DD-RSH-CAM+SOC gives tetragonal BeHg2MgTe4 [I-4, no. 82] a calculated band gap of 1.50 eV.
r2SCAN+D3(BJ)-ATM+SOC gives monoclinic FrAu2CuSe2 [C2/m, no. 12] a calculated band gap of 1.33 eV.
DD-r2SCANH predicts that trigonal WSSe [P-3m1, no. 164] ((0001) plane strained biaxially by -2.4%, remaining dimensions unchanged) has a calculated band gap of 1.34 eV. Experimentally, WSSe (P3m1) has an optical gap of 1.89 eV (film, 1 layer, 4 K, reflectance contrast and photoluminescence).
GW (G0W0 from HSE06) predicts that tetragonal Al5AsSb4 [I-4, no. 82] has a calculated band gap of 1.90 eV.
HSE06 gives trigonal TiTaMoRu3 [P3m1, no. 156] a calculated band gap of 0.00 eV.
revTPSS gives ilmenite-type MgGeO3 a calculated band gap of 4.28 eV. When MgGeO3 (Pbca) is measured, the optical gap is 5.68 eV (polycrystal, 295 K, diffuse reflectance).
DD-RSH-CAM+SOC predicts that scheelite LuVO4 has a calculated band gap of 5.53 eV. As measured, LuVO4 (I41/amd) has a band gap of 3.79 eV (normal-incidence reflectance maximum).
rev-vdW-DF2 gives orthorhombic Ta2ZnAl [Amm2, no. 38] ((001) plane strained biaxially by +3%, remaining dimensions unchanged) a calculated band gap of 0.00 eV.
HSEsol predicts that orthorhombic ScRhCuAu [Pmmm, no. 47] has a calculated band gap of 0.00 eV.
MN12-SX gives tetragonal SiS2 [I-42d] a calculated band gap of 4.15 eV.
HSE12s predicts that orthorhombic Pb3Ge5 [Pmm2, no. 25] has a calculated band gap of 0.00 eV.
vdW-DF2 gives monoclinic HfTiSe4 [P2/m, no. 10] (remark: doubtful: the gap is so narrow that the bands may be crossed or inverted) a calculated band gap of 0.09 eV.
HSE06 gives hexagonal Y3Sc3RhSi2 [P-62m, no. 189] a calculated band gap of 0.00 eV.
MN12-SX gives hexagonal NaZnAs [P-6m2, no. 187] a calculated band gap of 0.92 eV.
PBEsol gives rhombohedral Hg2Cd2S3Te [R3m, no. 160] a calculated band gap of 0.00 eV.
DD-RSH-CAM predicts that orthorhombic Bi2ZrO5 [Cmc21, no. 36] has a calculated band gap of 4.60 eV.
HSE06 predicts that rock-salt GeS [Fm-3m] has a calculated band gap of 0.00 eV. Experimentally, GeS (Pnma) has a band gap of 1.6 eV.
DD-r2SCANH predicts that monoclinic AuAlS2 [C2/c, no. 15] (-0.75% isotropic strain within the (001) plane) has a calculated band gap of 1.78 eV.
SCAN+rVV10 predicts that orthorhombic Li2TiO3 [Cmmm, no. 65] (cell parameters taken from Li2ZrO3) has a calculated band gap of 2.07 eV.
evGW0@r2SCAN gives Cs2TlGaCl6 [Fm-3m] a calculated band gap of 4.86 eV.
PBEsol gives tetragonal FrLiHgS2 [I-4m2, no. 119] (+0.75% shear, axes [110] and [001]) a calculated band gap of 1.12 eV.
r2SCAN+D3(BJ) predicts that tetragonal Al4N2PAs [I-42m, no. 121] has a calculated band gap of 0.00 eV.
DD-r2SCANH gives orthorhombic KRb3Br2Cl2F4 [Amm2, no. 38] a calculated band gap of 6.13 eV.
r²SCAN predicts that rhombohedral InAl4P4As [R3m, no. 160] (+1% uniaxial deformation along [1-100]) has a calculated band gap of 1.52 eV.